Föppl-structure LiO, lead-for-lithium substitution ($\mathrm{Pb_{Li}}$) (site 1 of 2), site fraction 1/36 by TPSSh -> theoretical maximum bandgap in the neighbourhood of the Fermi energy 2.061 eV, theoretical gap between the highest occupied and lowest unoccupied levels 0.000 eV, net magnetic moment of the simulation cell (spin only) 1 μB, maximum local spin moment 0.082 μB [lab value: undoped LiO (P63/mmc): optical gap = 3.0 eV (powder, 295 K, UV/Vis diffuse reflectance)]
2H-SnS$_{2}$ (#164), manganese-for-tin substitution ($\mathrm{Mn_{Sn}}$), site fraction 1/9 by DD-RSH-CAM -> theoretical maximum bandgap in the neighbourhood of the Fermi energy 1.384 eV, theoretical gap between the highest occupied and lowest unoccupied levels 1.384 eV, net magnetic moment of the simulation cell (spin only) 3 μB, maximum local spin moment 4.077 μB [lab value: undoped SnS2 (hexagonal, P-3m1): band gap = 2.3 eV]
TiCaF$_{6}$ (#225) by LDA -> theoretical bandgap energy 5.0 eV
Sn$_{2}$TaSe$_{6}$, neutral vacant selenium site ($\mathrm{Va_{Se}}$) (next to 3 Sn) in a sheet, simulation box of 27 atoms by HSE -> workfunction 5.3 eV
CoMoTiHf(110) surface (#216), 6.6-Å-thick slab by LDA -> DOS within ~0.2 eV of E$_{F}$ 1.344 states/eV per atom
TaGaO$_{4}$ (#65), fluorine-for-oxygen substitution ($\mathrm{F_{O}}$) (next to 1 Ga and 2 Ta), site fraction 1/16 by r²SCAN -> substitution energy E$_{sub}$ 0.3 eV
Pb₂Sn₄TeSSe₄ (Cmmm) by HSEsol (remark: doubtful: it includes the strain energy of another functional's geometry) -> mixing enthalpy with respect to I4/mmm PbSn$_{2}$SSe$_{2}$ and I4/mmm PbSn$_{2}$TeSe$_{2}$ 12.47 meV/atom
Sc2SbTe (P63/mmc), (11-20) surface, 10.2 Å film by HSE -> DOS within ~0.2 eV of E$_{F}$ 0.440 states/eV per atom
NbMo$_{2}$TiSe$_{8}$ (#25) by r²SCAN+rVV10 -> DOS within ~0.4 eV of E$_{F}$ 0.538 states/eV per atom
MoScO$_{2}$(10$\bar{1}$0) surface (#166), 4.4-Å-thick slab by rMS-RPBEl (remark: doubtful) -> DOS within ~0.2 eV of E$_{F}$ 0.267 states/eV per atom
Cs2AgF4 (I4/mmm), (100) surface, 11.1 Å film by HSE (remark: doubtful: the run may have ended in a false, metastable or unconverged electronic or spin state) -> DOS within ~0.2 eV of E$_{F}$ 0.254 states/eV per atom
Bi$_{2}$O$_{2}$S(100) surface (#58), 7.6-Å-thick slab by HSE -> theoretical bandgap energy 2.5 eV
In$_{2}$NiY (#63) by MACE-MPA-0 (machine-learned potential) -> bulk elastic modulus 74 GPa
Sc2TeS (R3m), (11-20) surface, 7.5 Å film by WC (remark: doubtful) -> workfunction 3.5 eV
Sn$_{2}$Ti$_{2}$Sc$_{2}$N (#139) by MACE-MPA-0 (machine-learned potential) -> bulk elastic modulus 68 GPa
CrRb$_{2}$H$_{5}$ (#123) by WC (remark: not the ground state) -> maximum local spin moment 2.698 μB
ZrFe$_{2}$O$_{5}$ (#63) by r²SCAN -> maximum local spin moment 3.966 μB
ScTaCo2Bi2 (Pmn21), (100) surface, 8.6 Å film by HSE -> theoretical bandgap energy 0.7 eV
NaICl2 (P63/mmc) by LAK (remark: doubtful: it includes the strain energy of another functional's geometry) -> formation energy from the elements -1.2 eV per atom
Pd$_{8}$MnV$_{2}$ (#12) by GGA-PBEsol (remark: doubtful) -> bulk elastic modulus 193 GPa
Ti3Rh3Pt3CuPd2 (P-1) by PET-OMat-S (machine-learned potential) -> formation energy from the elements -0.7 eV per atom
OsSbTe(010) surface (#14), 9.8-Å-thick slab by GGA-PBEsol -> surface energy per unit area 1.2 J/m2
Mg3Y (Pm-3m), neutral Mg vacancy, 32-atom cell, Y-rich by vdW-DF3-opt2 (remark: doubtful: it includes the strain energy of another functional's geometry) -> formation energy 1.3 eV
MgGa6Al (P4/mmm), neutral Mg vacancy, 32-atom cell, from the pure elements by r²SCAN+SOC -> formation energy 0.4 eV
Ba2RuO2Se2 (C2/m), (010) surface, 8.0 Å film by r²SCAN -> average nearest-neighbor distance 2.234 Å, film thickness measured between the outermost atomic centers 6.579 Å, minimum interatomic distance 1.832 Å
Al$_{6}$PtSr (#123), neutral vacant strontium site ($\mathrm{Va_{Sr}}$), simulation box of 32 atoms by r²SCAN -> DOS within ~0.4 eV of E$_{F}$ 0.302 states/eV per atom
ZrGe$_{2}$N$_{4}$ (#160), gallium-for-germanium substitution ($\mathrm{Ga_{Ge}}$) (3-fold site), site fraction 1/8 by r²SCAN -> net magnetic moment of the simulation cell (spin only) 0.993 μB, maximum local spin moment 0.070 μB
Sn$_{2}$NiFeV$_{2}$ (#122) by GGA-PBEsol -> bulk elastic modulus 160 GPa
ordered Zr$_{0.25}$Ti$_{0.75}$Se$_{2}$, neutral vacant titanium site ($\mathrm{Va_{Ti}}$) in a sheet, simulation box of 36 atoms by SCAN+rVV10 (remark: doubtful: the moment doesn't fit the electron count, so bands are partly filled on this k-mesh) -> net magnetic moment of the simulation cell (spin only) 1.5 μB, maximum local spin moment 0.368 μB
Nb$_{3}$N(100) surface (#62), 8.2-Å-thick slab by HISS+SOC -> workfunction 3.6 eV
SnHf$_{2}$GeO$_{8}$ (#12), neutral vacant hafnium site ($\mathrm{Va_{Hf}}$), simulation box of 36 atoms by HSE -> theoretical gap between the highest occupied and lowest unoccupied levels 1.948 eV, net magnetic moment of the simulation cell (spin only) 4 μB, maximum local spin moment 0.748 μB
Rb2BaCd2Se2S2 (Cm) by GGA-PBEsol (remark: doubtful) -> harmonic mean of the directional hole effective masses 0.973 m₀